Relaxed structures from a DFT study of interstitial Cu in ZnS (F-43m)

They can include metastable forms and reference structures, such as a clean host or a free molecule. Learned potentials proposed many of the starting structures, and made any amorphous part.

A periodic cell (CuS27Zn27, charge +1), relaxed in r2SCAN with forces of up to 0.11 eV/Å left:
55
Lattice="-8.0852 0 8.0852 0 8.0852 8.0852 -8.0852 8.0852 0" pbc="T T T"
Zn -2.655 2.657 0.046
Zn -0.05 0.054 0.051
Zn -5.395 5.396 0.085
Zn -2.649 0.053 2.648
Zn -5.391 2.707 2.707
Zn -0.049 2.653 2.652
Zn -8.079 5.392 2.707
Zn -2.706 5.392 2.708
Zn -5.393 8.076 2.708
S -4.043 4.039 4.048
S -6.737 6.73 4.049
S -9.433 9.426 4.061
Zn -5.388 0.083 5.391
Zn -8.076 2.706 5.394
Zn -2.704 2.706 5.393
Zn -10.702 5.393 5.39
Zn -5.39 5.391 5.391
Zn -0.082 5.396 5.399
Zn -8.077 8.076 5.392
Zn -2.707 8.077 5.393
Zn -5.394 10.698 5.391
S -6.735 4.042 6.739
S -4.045 6.729 6.739
S -9.425 6.742 6.75
S -12.116 9.436 6.752
S -6.747 9.419 6.751
S -9.442 12.115 6.752
Zn -5.393 2.705 8.079
Zn -8.078 5.39 8.078
Zn -2.706 5.393 8.082
Zn -10.775 8.091 8.091
Zn -5.39 8.076 8.078
Zn -8.091 10.778 8.09
S -9.435 4.054 9.436
S -12.117 6.745 9.445
S -6.749 6.742 9.427
S -14.807 9.428 9.44
S -9.434 9.431 9.436
S -4.059 9.429 9.435
S -12.121 12.113 9.428
S -6.749 12.113 9.443
S -9.433 14.804 9.437
Zn -5.391 5.393 10.703
Zn -8.091 8.092 10.776
Zn -10.778 10.78 10.778
S -9.44 6.744 12.12
S -12.119 9.421 12.121
S -6.749 9.436 12.12
S -14.836 12.112 12.118
S -9.427 12.113 12.123
S -12.118 14.831 12.121
Cu -13.484 13.474 13.477
S -9.437 9.429 14.81
S -12.118 12.113 14.838
S -14.834 14.834 14.84

A periodic cell (CuS27Zn27, charge -1), relaxed in r2SCAN with forces of up to 0.12 eV/Å left:
55
Lattice="-8.0852 0 8.0852 0 8.0852 8.0852 -8.0852 8.0852 0" pbc="T T T"
Zn -5.439 5.416 0.059
Zn -2.633 0.117 2.635
Zn -8.019 5.435 2.638
S -4.033 4.026 4.037
S -6.719 6.749 4.036
S -9.386 9.446 4.046
Zn -5.372 0.059 5.376
Zn -8.031 2.689 5.35
Zn -5.377 5.394 5.378
Zn -0.057 5.41 5.435
Zn -8.134 8.016 5.394
Zn -10.768 10.776 5.396
Zn -5.522 10.476 5.5
S -6.718 4.032 6.721
S -9.467 6.656 6.726
S -4.031 6.749 6.722
S -12.091 9.401 6.739
S -9.415 12.099 6.75
S -6.851 9.287 6.859
Zn -5.355 2.684 8.03
Zn -2.632 5.432 8.017
Zn -8.061 0.048 8.053
Zn -10.762 2.708 8.054
Zn -8.065 5.378 8.077
Zn -5.389 8.011 8.138
Zn -10.712 8.095 8.116
Zn -8.181 10.719 8.184
S -12.027 12.105 9.215
S -9.429 4.032 9.429
S -12.123 6.735 9.427
S -14.789 9.448 9.421
S -4.041 9.446 9.387
S -6.749 12.103 9.421
S -9.398 14.865 9.402
S -6.703 6.643 9.487
S -9.493 9.422 9.505
Zn -8.102 8.087 10.714
Zn -13.255 13.432 10.68
Zn -8.062 2.704 10.762
Zn -10.781 5.397 10.779
Zn -13.455 8.081 10.767
Zn -5.392 10.778 10.767
Zn -11.377 11.462 11.374
S -9.229 12.124 12.046
S -9.424 6.731 12.122
S -6.732 9.404 12.094
S -12.07 15.04 12.085
S -12.168 9.36 12.166
S -14.958 12.075 12.259
Cu -12.819 12.6 12.842
Zn -10.668 13.466 13.28
Zn -10.767 8.081 13.451
S -9.421 9.453 14.783
S -14.809 14.843 14.809
S -12.262 12.083 14.964

A periodic cell (CuS27Zn27, atomic moments summing to 0.6 μB), relaxed in r2SCAN with forces of up to 0.16 eV/Å left:
55
Lattice="-8.0852 0 8.0852 0 8.0852 8.0852 -8.0852 8.0852 0" pbc="T T T"
Zn -5.396 5.398 0.011
Zn -2.665 0.008 2.669
Zn -5.386 2.695 2.7
Zn -8.023 5.409 2.669
Zn -2.696 5.389 2.697
Zn -5.397 8.044 2.682
S -4.046 4.04 4.049
S -9.426 9.424 4.041
S -6.744 6.745 4.065
Zn -5.393 0.016 5.393
Zn -8.041 2.685 5.395
Zn -2.698 2.695 5.387
Zn -10.586 5.441 5.412
Zn -5.395 5.395 5.396
Zn -0.011 5.396 5.394
Zn -2.683 8.047 5.396
Zn -8.098 8.088 5.396
Zn -5.459 10.567 5.455
S -4.062 6.747 6.748
S -12.118 9.419 6.733
S -9.424 12.112 6.725
S -6.749 4.054 6.752
S -9.429 6.79 6.81
S -6.821 9.404 6.828
Zn -5.395 2.681 8.039
Zn -2.666 5.41 8.024
Zn -8.079 0.001 8.08
Zn -8.094 5.388 8.097
Zn -5.393 8.086 8.104
Zn -10.783 8.163 8.166
Zn -8.175 10.79 8.177
S -12.133 12.151 9.29
S -9.43 4.026 9.434
S -12.12 6.723 9.429
S -6.798 6.782 9.438
S -14.806 9.418 9.424
S -4.035 9.424 9.43
S -6.722 12.112 9.428
S -9.416 14.808 9.421
S -9.554 9.541 9.561
Zn -5.396 5.432 10.596
Zn -8.159 8.158 10.783
Zn -16.165 10.759 10.761
Zn -11.012 11.025 11.01
S -9.427 6.725 12.123
S -6.732 9.42 12.123
S -14.863 12.114 12.145
S -9.294 12.156 12.138
S -12.119 14.871 12.132
S -12.16 9.312 12.158
Cu -12.575 12.545 12.592
S -9.419 9.418 14.806
S -14.818 14.816 14.818
S -12.142 12.116 14.869
Zn -10.758 10.758 16.164

A periodic cell (CuS27Zn27, atomic moments summing to 0.6 μB), relaxed in r2SCAN with forces of up to 0.13 eV/Å left:
55
Lattice="-8.0852 0 8.0852 0 8.0852 8.0852 -8.0852 8.0852 0" pbc="T T T"
Zn -5.444 8.075 2.638
Zn -5.373 2.693 2.7
Zn -8.051 5.37 2.719
Zn -10.77 8.089 2.716
S -4.021 4.029 4.046
S -6.714 6.732 4.045
S -9.41 9.423 4.04
Zn -8.064 2.696 5.378
Zn -10.769 5.384 5.391
Zn -5.379 5.377 5.381
Zn -13.413 8.091 5.379
Zn -8.074 8.084 5.39
Zn -10.769 10.75 5.384
Zn -5.444 10.84 5.394
Zn -8.092 13.506 5.46
S -6.735 4.041 6.731
S -9.428 6.736 6.735
S -4.056 6.757 6.712
Cu -1.603 6.905 6.676
S -12.111 9.431 6.749
S -6.71 9.417 6.73
S -9.426 12.02 6.76
Zn -10.776 2.7 8.083
Zn -5.397 2.691 8.06
Zn -13.42 5.367 8.095
Zn -8.086 5.394 8.079
Zn -10.776 8.085 8.091
Zn -5.378 8.097 8.097
Zn -8.055 10.736 8.098
Zn -10.776 13.396 8.146
Zn -8.038 16.116 8.081
S -9.43 4.038 9.424
S -12.123 6.738 9.449
S -6.734 6.735 9.421
S -14.86 9.44 9.398
S -9.43 9.423 9.445
S -4.021 9.426 9.44
S -12.168 12.126 9.435
S -6.713 12.11 9.432
S -9.427 14.794 9.519
Zn -10.755 10.824 10.74
Zn -8.096 2.71 10.781
Zn -10.776 5.385 10.771
Zn -5.405 5.42 10.794
Zn -8.065 8.093 10.771
S -12.24 9.532 12.017
S -9.451 6.765 12.079
S -6.712 9.417 12.133
S -9.421 12.112 12.128
S -14.872 12.174 12.136
S -12.104 14.804 12.124
Zn -10.914 8.262 13.272
S -9.45 9.455 14.789
S -12.115 12.104 14.81
S -14.682 14.811 14.819

A periodic cell (CuS27Zn27, charge -1), relaxed in r2SCAN with forces of up to 0.10 eV/Å left:
55
Lattice="-8.0852 0 8.0852 0 8.0852 8.0852 -8.0852 8.0852 0" pbc="T T T"
Zn -5.333 2.692 2.673
Zn -5.464 8.051 2.683
S -6.869 6.678 3.941
S -4.054 4.072 4.024
S -9.447 9.444 4.016
Zn -2.69 2.745 5.343
Zn -5.463 5.422 5.31
Zn -5.341 0.033 5.354
Zn -8.058 2.69 5.404
Zn -10.779 5.396 5.399
Zn -8.088 8.097 5.35
Zn -2.739 8.089 5.371
Zn -5.453 10.782 5.4
S -4.183 6.802 6.637
S -9.42 12.208 6.567
S -6.715 4.039 6.727
S -9.422 6.738 6.719
S -12.084 9.446 6.718
S -6.844 9.49 6.751
Cu -2.379 5.951 7.515
Zn -8.051 0.058 8.029
Zn -13.411 5.423 8.037
Zn -5.446 8.139 8.032
Zn -5.376 2.69 8.065
Zn -8.074 5.396 8.064
Zn -10.767 8.072 8.074
Zn -8.16 10.91 8.191
Zn -9.926 12.368 9.177
S -9.448 14.981 9.336
S -9.441 4.049 9.406
S -6.71 6.723 9.41
S -12.131 6.761 9.425
S -14.827 9.44 9.408
S -4.051 9.429 9.379
S -6.546 12.13 9.387
S -9.443 9.313 9.467
S -12.246 12.025 9.529
Zn -8.187 13.324 10.618
Zn -2.694 8.132 10.726
Zn -8.095 2.704 10.755
Zn -10.784 5.415 10.763
Zn -5.379 5.406 10.78
Zn -8.052 8.049 10.765
Zn -10.808 10.68 10.875
S -9.439 6.762 12.11
S -12.221 9.384 12.147
S -6.715 9.435 12.099
S -14.827 12.133 12.093
S -12.09 14.835 12.102
S -9.467 12.069 12.25
Zn -8.035 5.443 13.398
S -9.44 9.426 14.774
S -12.13 12.114 14.786
S -14.777 14.851 14.781
Zn -10.778 10.781 16.133

A periodic cell (CuS27Zn27, atomic moments summing to 0.6 μB), relaxed in r2SCAN with forces of up to 0.16 eV/Å left:
55
Lattice="-8.0852 0 8.0852 0 8.0852 8.0852 -8.0852 8.0852 0" pbc="T T T"
Zn -5.372 2.703 2.667
Zn -5.439 8.065 2.661
S -4.052 4.059 4.012
S -6.799 6.722 3.999
S -9.448 9.448 4.008
Zn -2.707 2.724 5.348
Zn -5.425 5.397 5.336
Zn -5.36 0.024 5.355
Zn -8.071 2.697 5.381
Zn -10.779 5.398 5.384
Zn -8.116 8.098 5.356
Zn -2.709 8.082 5.377
Zn -5.435 10.799 5.389
S -4.158 6.807 6.641
S -9.427 12.18 6.64
S -6.728 4.039 6.719
S -9.429 6.736 6.722
S -12.105 9.444 6.714
S -6.792 9.446 6.722
Cu -2.368 5.956 7.508
Zn -8.052 0.04 8.023
Zn -13.442 5.408 8.047
Zn -5.387 2.685 8.052
Zn -8.075 5.396 8.066
Zn -10.778 8.082 8.066
Zn -5.418 8.119 8.059
Zn -8.093 10.811 8.079
Zn -9.945 12.394 9.156
S -9.435 4.05 9.407
S -12.131 6.748 9.416
S -6.728 6.737 9.415
S -14.831 9.436 9.404
S -9.447 9.399 9.436
S -4.049 9.441 9.394
S -6.678 12.137 9.393
S -9.438 14.898 9.364
S -12.212 12.023 9.523
Zn -2.709 8.117 10.74
Zn -8.1 13.449 10.727
Zn -8.091 2.709 10.752
Zn -10.779 5.404 10.756
Zn -5.388 5.412 10.777
Zn -8.067 8.082 10.762
Zn -10.853 10.656 10.888
S -9.435 6.754 12.099
S -6.723 9.441 12.102
S -14.831 12.138 12.098
S -9.458 12.098 12.147
S -12.105 14.829 12.101
S -12.213 9.369 12.165
Zn -8.047 5.44 13.414
S -9.438 9.437 14.787
S -12.128 12.122 14.792
S -14.79 14.84 14.787
Zn -10.777 10.791 16.144

A periodic cell (CuS27Zn27, charge +1), relaxed in r2SCAN with forces of up to 0.18 eV/Å left:
55
Lattice="-8.0852 0 8.0852 0 8.0852 8.0852 -8.0852 8.0852 0" pbc="T T T"
Cu -2.691 2.534 2.634
Zn -5.374 8.05 2.695
S -4.022 3.991 4.048
S -6.722 6.684 4.036
S -9.4 9.379 4.075
Zn -5.418 5.37 5.421
Zn -8.028 7.988 5.438
Zn -2.689 8.049 5.385
Zn -5.373 10.733 5.386
Zn -8.074 13.447 5.398
Zn -10.762 10.751 5.488
S -6.725 3.974 6.74
S -9.434 6.684 6.742
S -4.022 6.672 6.731
S -12.121 9.375 6.746
S -6.725 9.385 6.742
S -9.405 12.099 6.762
Zn -8.035 5.38 8.039
Zn -5.433 7.968 8.028
Zn -10.772 8.05 8.095
Zn -13.456 10.734 8.096
Zn -8.085 10.731 8.096
Zn -10.777 13.427 8.106
Zn -5.389 13.443 8.086
Zn -8.074 16.128 8.088
S -9.417 4.004 9.439
S -12.126 6.696 9.427
S -6.731 6.675 9.445
S -14.809 9.379 9.433
S -9.424 9.38 9.439
S -4.072 9.36 9.408
S -12.118 12.074 9.442
S -6.737 12.085 9.424
S -9.409 14.764 9.432
Zn -10.771 5.432 10.786
Zn -8.083 8.046 10.779
Zn -10.772 10.734 10.785
Zn -5.468 10.74 10.783
Zn -16.067 10.753 10.792
Zn -13.449 13.43 10.783
Zn -8.081 13.422 10.786
Zn -10.76 16.042 10.798
S -9.414 6.699 12.141
S -12.119 9.38 12.131
S -6.736 9.373 12.137
S -9.424 12.075 12.131
S -14.796 12.099 12.151
S -12.124 14.77 12.15
Zn -8.085 10.735 13.47
Zn -10.771 13.42 13.475
Zn -13.476 16.128 13.488
S -9.417 9.373 14.82
S -12.134 12.088 14.823
S -14.816 14.777 14.831
Zn -10.776 10.737 16.085

A periodic cell (CuS27Zn27, atomic moments summing to 0.6 μB), relaxed in r2SCAN with forces of up to 0.22 eV/Å left:
55
Lattice="-8.0852 0 8.0852 0 8.0852 8.0852 -8.0852 8.0852 0" pbc="T T T"
Zn -5.399 5.4 0.022
Zn -2.658 0.021 2.663
Zn -5.387 2.696 2.7
Zn -8.032 5.405 2.676
Zn -2.696 5.39 2.697
Zn -5.398 8.051 2.687
Zn -8.083 10.759 2.674
S -4.044 4.039 4.047
S -9.424 9.429 4.045
S -6.744 6.743 4.065
Zn -5.394 0.027 5.396
Zn -8.05 2.69 5.395
Zn -2.698 2.696 5.389
Zn -10.603 5.437 5.392
Zn -5.393 5.393 5.395
Zn -0.021 5.398 5.399
Zn -8.098 8.088 5.393
Zn -2.688 8.053 5.398
Zn -5.455 10.573 5.446
S -4.062 6.744 6.748
S -12.118 9.423 6.739
S -9.427 12.111 6.73
S -6.748 4.054 6.751
S -9.431 6.776 6.794
S -6.81 9.402 6.817
Zn -5.394 2.686 8.048
Zn -2.672 5.405 8.031
Zn -10.757 2.675 8.081
Zn -8.092 5.39 8.096
Zn -16.163 8.084 8.079
Zn -10.787 8.145 8.148
Zn -5.391 8.086 8.104
Zn -8.156 10.795 8.16
S -12.122 12.139 9.309
S -9.43 4.029 9.433
S -12.121 6.728 9.435
S -6.783 6.77 9.441
S -14.809 9.42 9.424
S -4.038 9.428 9.429
S -6.727 12.113 9.433
S -9.417 14.808 9.421
S -9.534 9.522 9.541
Zn -5.379 5.426 10.611
Zn -8.143 8.142 10.789
Zn -10.952 10.959 10.951
S -9.432 6.729 12.125
S -6.736 9.425 12.123
S -9.314 12.144 12.129
S -12.118 14.897 12.13
S -12.151 9.328 12.15
S -14.883 12.117 12.151
Cu -12.635 12.592 12.648
S -9.42 9.42 14.81
S -14.817 14.815 14.818
S -12.149 12.12 14.886

A periodic cell (CuS27Zn27, atomic moments summing to 0.6 μB), relaxed in r2SCAN with forces of up to 0.11 eV/Å left:
55
Lattice="-8.0852 0 8.0852 0 8.0852 8.0852 -8.0852 8.0852 0" pbc="T T T"
Zn -7.991 10.673 2.694
Zn -5.374 8.04 2.793
Cu -3.766 6.458 3.804
S -3.988 4.002 3.984
S -9.432 9.422 4.021
S -6.87 6.729 4.07
Zn -5.4 5.457 5.385
Zn -8.147 8.095 5.42
Zn -2.798 8.076 5.386
Zn -10.77 10.767 5.382
Zn -5.427 10.81 5.411
Zn -8.087 13.445 5.385
S -6.675 3.993 6.67
S -12.112 9.398 6.719
S -9.449 12.119 6.74
S -9.435 6.693 6.75
S -6.758 9.42 6.752
S -4.079 6.737 6.856
Zn -8.004 5.365 8
Zn -2.7 10.676 7.99
Zn -10.769 8.068 8.076
Zn -5.434 8.094 8.141
Zn -13.453 10.743 8.071
Zn -8.097 10.782 8.086
Zn -5.388 13.443 8.078
Zn -10.79 13.465 8.107
S -9.265 3.836 9.264
S -12.061 6.647 9.398
S -6.761 6.698 9.437
S -14.746 9.327 9.423
S -9.44 9.419 9.43
S -4.032 9.422 9.427
S -12.138 12.098 9.421
S -6.749 12.117 9.439
S -9.427 14.812 9.417
Zn -10.524 5.136 10.52
Zn -8.089 8.076 10.762
Zn -10.78 10.796 10.771
Zn -5.388 10.772 10.762
Zn -13.473 13.456 10.768
Zn -8.124 13.462 10.778
Zn -10.777 16.155 10.768
S -9.408 6.655 12.064
S -6.722 9.398 12.103
S -12.147 9.537 12.14
S -14.833 12.106 12.107
S -9.428 12.094 12.132
S -12.117 14.787 12.112
Zn -8.073 10.744 13.443
Zn -10.775 13.453 13.467
Zn -13.461 16.145 13.455
S -9.417 9.336 14.752
S -12.115 12.098 14.824
S -14.806 14.781 14.801
Zn -16.15 16.132 16.15

A periodic cell (CuS27Zn27, charge -1), relaxed in r2SCAN:
55
Lattice="-8.0852 0 8.0852 0 8.0852 8.0852 -8.0852 8.0852 0" pbc="T T T"
Zn -5.37 5.373 0.082
Zn -8.083 8.081 0.076
Zn -5.404 8.043 2.735
Zn -0.1 2.804 2.789
Zn -2.536 5.259 2.786
S -4.193 3.93 4.133
S -6.758 6.693 4.08
S -9.514 9.273 4.093
Zn -1.647 3.768 4.507
Cu -3.228 2.118 5.19
Zn -5.429 5.347 5.43
Zn -8.117 8.044 5.421
Zn -2.7 8.095 5.41
Zn -5.383 10.769 5.398
S -4.056 6.713 6.744
S -6.753 9.414 6.739
S -6.74 3.985 6.768
S -9.466 6.716 6.765
S -12.25 9.271 6.92
S -9.417 12.14 6.862
Zn -8.062 5.392 8.033
Zn -5.397 8.081 8.081
Zn -2.705 10.748 8.066
Zn -8.101 10.76 8.1
Zn -10.798 13.463 8.1
Zn -10.815 7.993 8.18
Zn -13.536 10.729 8.169
S -9.395 4.011 9.261
S -6.734 6.723 9.427
S -9.451 9.404 9.439
S -4.057 9.409 9.441
S -12.13 12.093 9.436
S -6.754 12.092 9.461
S -9.452 14.785 9.461
S -12.091 6.623 9.586
S -14.888 9.426 9.564
Zn -8.072 8.117 10.771
Zn -5.437 10.739 10.794
Zn -10.793 10.758 10.791
Zn -8.105 13.447 10.807
Zn -13.432 13.475 10.761
Zn -10.824 16.112 10.779
S -12.137 9.405 12.146
S -14.697 12.15 12.136
S -9.39 6.868 12.159
S -6.743 9.385 12.168
S -9.451 12.088 12.162
S -12.153 14.795 12.163
Zn -8.095 10.744 13.505
Zn -16.136 13.508 13.484
Zn -10.806 13.452 13.504
Zn -13.52 16.114 13.539
S -9.427 9.384 14.859
S -12.155 12.103 14.858
S -14.834 14.778 14.913

A periodic cell (CuS64Zn64, charge +1), relaxed in r2SCAN:
129
Lattice="-10.7802 0 10.7802 0 10.7802 10.7802 -10.7802 10.7802 0" pbc="T T T"
Zn -2.696 2.696 0.005
Zn -0.055 0.056 0.055
Zn -5.337 5.337 0.054
Zn -8.085 8.086 0.099
Zn -2.695 0.006 2.694
Zn -5.385 2.695 2.695
Zn -0.006 2.695 2.696
Zn -8.084 5.389 2.707
Zn -2.695 5.385 2.695
Zn -10.782 8.087 2.707
Zn -5.388 8.083 2.707
Zn -8.088 10.783 2.708
S -4.042 4.04 4.042
S -6.736 6.734 4.043
S -9.434 9.432 4.043
S -12.128 12.126 4.043
Zn -5.336 0.055 5.335
Zn -0.055 5.336 5.336
Zn -8.084 2.708 5.387
Zn -2.695 2.695 5.385
Zn -10.779 5.393 5.392
Zn -5.389 5.39 5.39
Zn -13.465 8.087 5.389
Zn -8.085 8.085 5.392
Zn -2.708 8.084 5.388
Zn -10.781 10.781 5.391
Zn -5.393 10.779 5.392
Zn -8.087 13.464 5.389
S -6.736 4.04 6.736
S -9.433 6.736 6.738
S -4.041 6.734 6.737
S -12.129 9.432 6.737
S -6.738 9.431 6.738
S -14.82 12.129 6.744
S -9.434 12.127 6.738
S -12.132 14.817 6.743
Zn -8.087 0.102 8.086
Zn -10.784 2.709 8.087
Zn -5.388 2.708 8.083
Zn -13.465 5.388 8.088
Zn -8.086 5.392 8.085
Zn -2.707 5.388 8.083
Zn -16.072 8.086 8.085
Zn -10.779 8.085 8.085
Zn -5.392 8.085 8.085
Zn -0.099 8.086 8.084
Zn -13.464 10.783 8.083
Zn -8.086 10.779 8.085
Zn -2.709 10.783 8.087
Zn -10.783 13.465 8.083
Zn -5.39 13.464 8.087
Zn -8.086 16.073 8.085
S -9.435 4.041 9.435
S -12.129 6.735 9.434
S -6.738 6.735 9.433
S -14.813 9.442 9.444
S -9.433 9.43 9.433
S -4.043 9.432 9.434
S -17.506 12.136 9.445
S -12.126 12.125 9.431
S -6.737 12.126 9.434
S -14.823 14.822 9.432
S -9.442 14.812 9.444
S -12.136 17.506 9.444
Zn -8.088 2.709 10.783
Zn -10.782 5.391 10.781
Zn -5.392 5.393 10.779
Zn -13.464 8.083 10.783
Zn -8.085 8.085 10.779
Zn -2.707 8.088 10.783
Zn -16.16 10.79 10.79
Zn -10.779 10.779 10.777
Zn -5.391 10.78 10.781
Zn -13.475 13.476 10.776
Zn -8.082 13.464 10.783
Zn -10.79 16.161 10.789
S -12.128 4.04 12.129
S -14.82 6.741 12.132
S -9.434 6.735 12.129
S -17.506 9.443 12.137
S -12.127 9.431 12.126
S -6.737 9.432 12.13
S -20.207 12.129 12.132
S -14.818 12.132 12.133
S -9.432 12.125 12.126
S -4.043 12.126 12.128
S -17.519 14.822 12.128
S -12.132 14.817 12.132
S -6.743 14.818 12.132
S -14.824 17.518 12.127
S -9.443 17.505 12.135
S -12.13 20.205 12.132
Zn -8.088 5.388 13.464
Zn -10.784 8.083 13.463
Zn -5.388 8.087 13.464
Zn -13.476 10.777 13.475
Zn -8.084 10.784 13.463
Zn -16.175 13.476 13.476
Zn -10.777 13.476 13.475
Zn -13.476 16.175 13.476
S -12.131 6.741 14.82
S -14.825 9.431 14.824
S -9.445 9.442 14.813
S -17.52 12.126 14.825
S -12.133 12.131 14.818
S -6.743 12.129 14.82
S -20.207 14.817 14.821
S -14.819 14.817 14.819
S -9.432 14.823 14.823
S -17.509 17.505 14.815
S -12.127 17.519 14.824
S -14.819 20.206 14.82
Zn -8.085 8.088 16.071
Zn -10.791 10.791 16.159
Zn -13.477 13.476 16.174
Zn -16.162 16.163 16.161
S -12.137 9.442 17.506
S -14.825 12.126 17.52
S -9.445 12.136 17.506
S -17.507 14.815 17.508
S -12.128 14.823 17.519
S -20.226 17.503 17.502
S -14.815 17.505 17.509
S -17.506 20.226 17.507
Cu -18.869 18.861 18.865
S -12.132 12.129 20.207
S -14.821 14.817 20.208
S -17.503 17.503 20.227
S -20.226 20.223 20.227

A periodic cell (CuS64Zn64, charge -1), relaxed in r2SCAN:
129
Lattice="-10.7802 0 10.7802 0 10.7802 10.7802 -10.7802 10.7802 0" pbc="T T T"
Zn -5.391 5.387 0.002
Zn -5.385 2.689 2.699
Zn -0.003 2.695 2.697
Zn -2.694 5.394 2.699
Zn -5.425 8.071 2.694
Zn -13.466 10.776 2.698
Zn -8.109 10.767 2.703
S -4.062 4.051 4.028
S -6.803 6.726 4.005
S -9.468 9.42 4.035
S -12.131 12.125 4.039
Zn -8.069 2.695 5.398
Zn -2.704 2.72 5.363
Zn -5.428 5.401 5.352
Zn -13.471 8.082 5.389
Zn -8.111 8.087 5.378
Zn -16.144 10.79 5.401
Zn -10.778 10.8 5.407
Zn -5.42 10.776 5.398
Zn -8.129 13.461 5.429
S -4.152 6.822 6.637
S -12.126 14.891 6.579
S -6.726 4.035 6.739
S -9.434 6.725 6.745
S -12.123 9.415 6.732
S -6.793 9.452 6.733
S -14.796 12.128 6.743
S -9.517 12.183 6.795
Cu -2.349 5.959 7.513
Zn -13.474 5.387 8.086
Zn -8.073 5.385 8.087
Zn -16.165 8.088 8.085
Zn -10.779 8.081 8.088
Zn -5.418 8.11 8.065
Zn -13.477 10.739 8.096
Zn -18.857 10.78 8.084
Zn -8.133 10.816 8.071
Zn -16.174 13.453 8.088
Zn -5.392 13.469 8.084
Zn -10.863 13.602 8.242
Zn -12.646 15.071 9.176
S -9.43 4.036 9.434
S -12.131 6.732 9.438
S -6.722 6.728 9.431
S -14.84 9.417 9.447
S -9.41 9.403 9.434
S -4.062 9.442 9.415
S -17.53 12.105 9.439
S -6.717 12.093 9.423
S -9.22 14.802 9.427
S -12.138 17.676 9.355
S -12.138 11.978 9.495
S -14.95 14.704 9.553
Zn -10.879 15.983 10.632
Zn -10.776 5.389 10.78
Zn -13.481 8.082 10.788
Zn -8.064 8.069 10.776
Zn -2.705 8.114 10.751
Zn -16.21 10.746 10.794
Zn -10.752 10.71 10.811
Zn -5.383 10.771 10.78
Zn -0.003 10.776 10.779
Zn -8.008 13.441 10.806
Zn -18.86 13.471 10.784
Zn -2.694 13.474 10.778
Zn -16.175 16.169 10.805
Zn -8.138 18.815 10.786
Zn -13.481 13.358 10.898
S -9.529 17.436 12.048
S -12.129 4.042 12.126
S -14.829 6.733 12.134
S -9.425 6.731 12.127
S -17.569 9.397 12.13
S -6.723 9.418 12.13
S -20.22 12.125 12.126
S -9.415 12.111 12.135
S -4.036 12.122 12.127
S -17.53 14.812 12.147
S -14.796 17.512 12.125
S -12.133 20.213 12.126
S -12.134 9.405 12.154
S -14.882 12.056 12.19
S -6.717 14.825 12.153
S -12.148 14.75 12.283
Zn -8.146 16.171 13.425
Zn -10.782 18.829 13.435
Zn -10.765 8.086 13.477
Zn -13.488 10.749 13.5
Zn -8.066 10.776 13.474
Zn -10.759 13.431 13.536
Zn -16.206 13.456 13.502
Zn -18.854 16.169 13.477
Zn -13.482 16.156 13.517
Zn -16.143 18.856 13.466
S -12.129 6.763 14.802
S -14.869 9.434 14.813
S -9.41 9.427 14.822
S -17.564 12.114 14.846
S -12.137 12.09 14.845
S -6.724 12.117 14.832
S -20.193 14.816 14.803
S -14.843 14.8 14.837
S -9.418 14.812 14.842
S -17.5 17.52 14.815
S -12.125 17.516 14.834
S -14.817 20.21 14.825
Zn -10.734 5.43 16.105
Zn -13.503 8.11 16.14
Zn -10.765 10.774 16.165
Zn -13.479 13.463 16.172
Zn -16.166 16.166 16.165
Zn -10.778 16.164 16.171
Zn -18.836 18.868 16.168
S -12.131 9.448 17.482
S -14.83 12.116 17.516
S -9.427 12.125 17.517
S -17.496 14.809 17.494
S -12.13 14.812 17.517
S -20.181 17.527 17.508
S -14.82 17.511 17.519
S -17.501 20.218 17.515
Zn -10.741 8.149 18.826
Zn -18.794 16.189 18.841
Zn -13.473 10.772 18.856
Zn -10.778 13.472 18.865
S -12.13 12.122 20.208
S -14.824 14.818 20.211
S -17.497 17.534 20.219
S -20.195 20.228 20.214
